[r2SCAN+rVV10] ikunolite (Bi4S3): volume per atom = 28.5 Å3/atom; vs expt.: volume = 27.83 Å³/atom (diffraction)
[HSE06+D3] trigonal GeSb4Te7 [P-3m1]: volume per atom = 29.4 Å3/atom